Calculated properties

When Ba₂La₂SbAs [Cmcm] is calculated with r2SCAN+SOC, the calculated energy gap is 0.00 eV.

When VPt4Pd2 [C2/m] is calculated with optPBE-vdW, the calculated energy gap is 0.00 eV.

We ran DFT-LDA on In₂GaAlSe₆ [C2/c] and found that its calculated energy gap is 0.50 eV.

We ran GGA-PBEsol on AgSnGeSe4 [C2] and found that its calculated energy gap is 0.00 eV.

We ran DFT-LDA on a two-dimensional crystal of AlB₃N₂P₂ [Cm] (1-layer) and found that its calculated energy gap is 1.64 eV.

We ran HSE on the Ge₂Bi₂Se₅ (010) surface [Cm] (11.5 Å thick) and found that its calculated energy gap is 1.35 eV.

We ran BEEF-vdW on ZrIr2Co [C2/m] and found that its calculated energy gap is 0.00 eV.

When HgMgZn₂Te₄ [Pm] is calculated with DFT-LDA, the calculated energy gap is 0.65 eV.

When the AgBS₂ (001) surface [C2/c] (6.9 Å thick) is calculated with HSE, the calculated energy gap is 3.67 eV.

When the La₃AuAg₃ (100) surface [Imm2] (9.3 Å thick) is calculated with HSE, the calculated energy gap is 0.00 eV.

When the Ir₃Rh (0001) surface [P6₃/mmc] (6.6 Å thick) is calculated with r²SCAN, the calculated energy gap is 0.00 eV.

We ran GGA-PBEsol on Pt2AgCu4 [R3m] and found that its calculated energy gap is 0.00 eV.

When the TaNb₆Mo₂ (100) surface [C2/m] (19.5 Å thick) is calculated with GGA-PBEsol, the calculated energy gap is 0.00 eV.

When the (100) surface of CaAuIn [Pnma] (7.3 Å film) is calculated with HSE12, the calculated energy gap is 0.00 eV.

We ran HSE on FePd₄Co₂Pt₂ [C2/m] and found that its calculated energy gap is 0.00 eV.

We ran HSE on ZnInF₆ [R3̄] and found that its calculated energy gap is 0.00 eV.

When the Ag₂SnTe₃ (100) surface [Cmc2₁] (13.5 Å thick) is calculated with r²SCAN, the calculated energy gap is 0.68 eV. As measured, bulk Ag2SnTe3 (phase not stated) has a band gap of 0.08 eV (thermal gap, transport).

When the MgAu₂AgAl₂ (112̄0) surface [P3̄m1] (9.0 Å thick) is calculated with HSE12, the calculated energy gap is 0.00 eV.

We ran DFT-LDA on ZrTiTe₄ [C2/m] and found that its calculated energy gap is 0.00 eV.

When KLiS [P4/nmm] is calculated with HISS, the calculated energy gap is 4.67 eV.

When HfZrMoIr [F4̄3m] is calculated with HSEsol+SOC, the calculated energy gap is 0.00 eV.

We ran r²SCAN on Ba₅P₄ [Cmce] and found that its calculated energy gap is 1.19 eV.

When the BaIrIn₂ (001) surface [Cmcm] (16.1 Å thick) is calculated with HSE, the calculated energy gap is 0.00 eV.

When the (11-20) surface of InBiSe2 [R3m] (8.4 Å film) is calculated with HSE, the calculated energy gap is 1.73 eV.

When Ga₄SnSb₂Te [Fmm2] is calculated with HSE, the calculated energy gap is 0.42 eV.

When a two-dimensional crystal of WSTe [Pm] (2-layer stack) is calculated with r²SCAN, the calculated energy gap is 1.16 eV.

When the hexagonal ditantalum nitride (101̄1) surface [P3̄1m] (13.4 Å thick) is calculated with HSE, the calculated energy gap is 0.00 eV. In experiments on bulk Ta2N (phase not stated), the band gap is 0 eV (metallic, no gap).

We ran HSE on the ScAuAg (100) surface [P4/nmm] (3.5 Å thick) and found that its calculated energy gap is 0.00 eV.

We ran HSE on a (100) film of PtSnSe (about 9 Å thick, with Ge for the outermost Sn) and found that its calculated energy gap is 0.40 eV.

We ran HSE on LaNi₄Ga₆ [P6̄m2] and found that its calculated energy gap is 0.00 eV.

We ran DFT-LDA on the magnesium oxide (112̄0) surface [P6₃mc] (4.9 Å thick) and found that its calculated energy gap is 2.64 eV. In experiments on bulk MgO (Fm-3m), the band gap is 7.8 eV.

We ran PBEsol+DMFT on the CoNi₂Zn (100) surface [I4/mmm] (3.5 Å thick) and found that its calculated energy gap is 0.00 eV.